DFT results

When CoIrSi2 in P21 is calculated with DFT-LDA, the mean atomic volume is 11.8 Å3/atom.
We ran DFT (PBEsol) on Na9 Sn4 in Cmcm, #63 (biaxial ε∥ = +3%, (001) plane) and found that its mean atomic volume is 29.4 Å3/atom. Experimentally, unstrained Na9 Sn4 (Cmcm) has a volume of 28.99 Å³/atom (diffraction).
We ran DFT (PBE) on Nd2Co14Sn3 in R3m and found that its mean atomic volume is 14.7 Å3/atom.
We ran DFT (PBE) on ordered Hf0.5Zr0.5O2 in Pmmn, #59 (+2% [010] uniaxial strain) and found that its mean atomic volume is 11.5 Å3/atom.
We ran DFT (PBE) on Ca1 O6 Sc2 Zr1 in R3, #146 and found that its mean atomic volume is 12.8 Å3/atom.
We ran DFT (PBEsol) on Cs3Cl2Br in Immm (-2.4% uniaxial strain along [100]) and found that its mean atomic volume is 42.6 Å3/atom.
We ran DFT (PBE) on Ta2Mo3CN4 in P3m1 and found that its mean atomic volume is 10.6 Å3/atom.
When rocksalt GaN is calculated with SevenNet-l3i5 (machine-learned potential), the mean atomic volume is 9.8 Å3/atom. Experiment gives GaN (P63mc) a volume of 11.52 Å³/atom (diffraction).
When Ga2AlAsSb2 in P3m1 (+1% biaxial strain in the (0001) plane) is calculated with r2SCAN meta-GGA, the mean atomic volume is 27.4 Å3/atom.
When Pb1 Sn1 in P3m1, #156 is calculated with DFT (PBEsol), the mean atomic volume is 30.7 Å3/atom.
We ran SevenNet-0 (machine-learned potential) on Hf1 N5 Nb2 Ta2 in I4mm, #107 (biaxial ε∥ = -0.75%, (001) plane) and found that its mean atomic volume is 11.0 Å3/atom.
We ran DFT (PBEsol) on Al5 Mo1 in P6322, #182 (+1% [0001] uniaxial strain) and found that its mean atomic volume is 15.2 Å3/atom. When unstrained Al5 Mo1 (P6322) is measured, the volume is 15.43 Å³/atom (diffraction).
We ran r2SCAN meta-GGA on Mg1 O6 Sr2 W1 in I4/m, #87 and found that its mean atomic volume is 12.4 Å3/atom.
When Al3 Nb1 Pt2 in Pmc21, #26 is calculated with PET-OMat-S (machine-learned potential), the mean atomic volume is 15.7 Å3/atom.
When Cr1 O7 Rb1 V2 in P2/c, #13 is calculated with PBE+U, the mean atomic volume is 13.3 Å3/atom.
We ran MACE-MPA-0+D3(BJ) (machine-learned potential) on ordered W0.5Mo0.5STe in P-6m2, #187 (pressurized to 4 GPa) and found that its mean atomic volume is 19.3 Å3/atom.
We ran DFT (PBEsol) on Hf1 N2 W1 in P-3m1, #164 and found that its mean atomic volume is 10.7 Å3/atom.
When Al2 Ga3 In1 N6 in Pm, #6 (+1% [010] uniaxial strain) is calculated with r2SCAN meta-GGA, the mean atomic volume is 11.8 Å3/atom.
When Pt1 Sc1 Zn1 in Cmcm, #63 is calculated with r2SCAN+rVV10, the mean atomic volume is 16.9 Å3/atom.
We ran rigid-ion Morse (force field) on ordered Mg0.75Zn0.25O in Pmmm, #47 (-1% [100] uniaxial strain) and found that its mean atomic volume is 9.4 Å3/atom.
When F4 Hf1 in P2/c, #13 is calculated with PBE+D3(BJ), the mean atomic volume is 12.5 Å3/atom. Measurements on F4 Hf1 (C2/c) find a volume of 11.89 Å³/atom (diffraction).
When Ta4GeC3 in P-43m (+1.5% uniaxial strain along [001]) is calculated with DFT-LDA, the mean atomic volume is 15.6 Å3/atom.
We ran PET-OMAD-S (machine-learned potential) on N6 Ti5 Zr1 in C2/m, #12 (+1.5% [100] uniaxial strain) and found that its mean atomic volume is 9.8 Å3/atom.
When Ge1 O6 Sr1 Ti2 in P4/mmm, #123 is calculated with r2SCAN meta-GGA, the mean atomic volume is 11.7 Å3/atom.